Simulation summary

[Boltzmann equation in PET-MAD, on a structure that the potential relaxed and DFT didn't] zinc gallium telluride in I-4, temperature: 300: share of the lattice thermal conductivity that is tunnelling between modes at 300 K by the Boltzmann equation in a learned potential = 0.70 %, share of the heat-carrying phonons' scattering that is by four-phonon collisions at 300 K by the Boltzmann equation in a learned potential = 6.8 %, free path beyond which half of the heat is carried at 300 K by the Boltzmann equation in a learned potential = 105.9 nm, lattice thermal conductivity along a at 300 K by the Boltzmann equation in a learned potential = 5.91 W/(m K), lattice thermal conductivity along b at 300 K by the Boltzmann equation in a learned potential = 5.91 W/(m K), lattice thermal conductivity along c at 300 K by the Boltzmann equation in a learned potential = 6.83 W/(m K)
[r2SCAN+U] Ca2 O8 V3 in C2/m: density = 3.83 g/cm³, energy above competing phases = 23 meV/atom
[hybrid DFT (HSE06)] CuPtSbS3 in P212121: calculated least direct gap = 1.38 eV
[r2SCANh] lanthanum heptatantalate in P-6c2: energy of formation = -3.2 eV/atom
[ensemble Monte Carlo (on r2SCAN's valleys corrected by HSE06)] RhAs2 in P21/c: electron mobility along the field by Monte Carlo = 26 cm²/(V s), mean energy of electrons at 100 kV/cm = 0.053 eV, mean velocity of electrons over their first 50 nm at 100 kV/cm = 0.15 10⁷ cm/s, drift velocity of electrons at 100 kV/cm = 0.16 10⁷ cm/s
[r2SCAN+rVV10] N3 Sr1 W1 in P21/c, (010) surface: ionization energy = 4.0 eV
[r2SCAN+U] Tl2Cu3(SeO3)6 in P-1: density = 5.39 g/cm³, energy above competing phases = -9 meV/atom
[r2SCAN with the coupling to phonons] hafnium disilicide in P6222: Sommerfeld coefficient γ in r2SCAN = 3.37 mJ/(mol K²)
[strained cells' levels (r2SCAN, without spin-orbit coupling)] CaGeTe2 in Pm: electrons' deformation potential = 2.5 eV
[Meep, on r2SCAN] Hf4 N6 Zr1 in Cmcm: contrast of the mask's dense lines = 99.6 %, mask's difference in best focus between two pitches = 9.7 nm
[HSE06, with r2SCAN's spin-orbit correction] Cd4BeS5 in I-4: calculated band gap in the photodiode = 2.62 eV
[r2SCAN+rVV10] Ag2 Ge1 Hg1 Se3 Te1 in Cm: density = 6.53 g/cm³, energy above competing phases = 30 meV/atom, cohesive energy = 2.90 eV/atom
[r2SCAN+U, with HSE06's ε∞] barium monoferrite in Cmc21: highest vibration at Γ, with the longitudinal shift = 800 cm⁻¹
[DFT (r2SCAN)] Cr1 Ti1 V6 in Pm-3: net moment = 0.0 μB/atom
[Boltzmann equation in r2SCAN] LaY3Sc4O12 in Pm: share of the lattice thermal conductivity that is tunnelling between modes at 300 K by the Boltzmann equation in r2SCAN = 20.32 %, ratio of the best direction's lattice thermal conductivity to the worst's at 300 K by the Boltzmann equation in r2SCAN = 1.17, lattice thermal conductivity in its worst direction at 300 K by the Boltzmann equation in r2SCAN = 2.71 W/(m K), mean width of the phonons, as a share of their frequency, at 300 K by the Boltzmann equation in r2SCAN = 3.47 %, mean lattice thermal conductivity in r2SCAN at 300 K = 2.97 W/(m K)
[r2SCAN+U+rVV10] MnFe2Cl8 in C2/m: bulk modulus = 12 GPa
[DFT (r2SCAN)] Hg2 Mg1 O3 in Cmc21, (101) surface: surface energy = 0.6 J/m2
[DFT (r2SCAN)] tetragonal cesium perrhenate in I41/amd: energy of formation = -2.0 eV/atom; vs observed: CsReO4 (Pnma): formation enthalpy = -1076 kJ/mol (298 K)
[hybrid DFT (HSE06)] O6 Ru2 Sr1 in P-31m: calculated band gap = 2.4 eV; vs observed: band gap = 0.4 eV (single crystal, 10 K, Ru L3 RIXS)
[r2SCAN+D4] B1 Y1 in R-3m: volume = 17 Å³/atom
[DFT (r2SCAN)] Sc3Se in Cmcm: spin polarisation of the current, negative for the minority spin = 0.00 %, lowest plasma frequency of any direction = 0.82 eV, highest plasma frequency of any direction = 2.91 eV, resistivity times mean free path = 31.8 10⁻¹⁶ Ω m², resistivity times mean free path, along the best axis = 15.5 10⁻¹⁶ Ω m², resistivity times mean free path, along the worst axis = 156.9 10⁻¹⁶ Ω m²
[a thermal average over PBEsol's bands (fitted to HSE06's)] Mg2 N3 V1 in Cmc21: holes' conductivity mass on HSE06's bands = 1.718 mₑ
[r2SCAN+rVV10] Ba1 O2 Sc2 in I4/mmm, (105) surface (remark: perhaps lowered by a distortion): surface energy = 0.8 J/m2
[DFT (r2SCAN)] C2 Hf2 Zr1 in R-3m: bulk modulus = 164 GPa
[DFT (r2SCAN)] Fe13Ga3 in Amm2: lowest plasma frequency of any direction = 4.13 eV, highest plasma frequency of any direction = 4.74 eV, plasma frequency along a = 4.74 eV, plasma frequency along b = 4.53 eV, plasma frequency along c = 4.13 eV, root-mean-square Fermi velocity = 3.81 10⁵ m/s
[DFT (r2SCAN)] LuInO3 in P63cm, (21-30) surface: surface energy = 1.1 J/m2
[DFT (r2SCAN)] Cr1 Mn2 O6 Sb1 in P21/c: shear modulus = 92 GPa, Young's modulus = 238 GPa
[G0W0 with spin-orbit coupling] ordered Mg0.4Cd0.2Zn0.4Se in Imm2: calculated band gap = 2.8 eV
[DFT (r2SCAN)] RbNbO(P2O7) in P21/c: density = 3.27 g/cm³, energy above competing phases = 14 meV/atom, cohesive energy = 5.65 eV/atom
[DFT (r2SCAN)] YAG (yttrium aluminum garnet): calculated least direct gap = 5.10 eV; vs observed: optical gap = 6.2 eV (garnet, approximate, ultraviolet absorption)
[DFT (r2SCAN)] Bi3 Hf1 Zr2 in Cmcm: density = 10.89 g/cm³, energy above competing phases = -9 meV/atom, cohesive energy = 4.51 eV/atom, states at Fermi level = 0.57 per eV per atom
[hybrid DFT (HSE06)] CdGa4O7 in C2/c: net moment = 0.0 μB/atom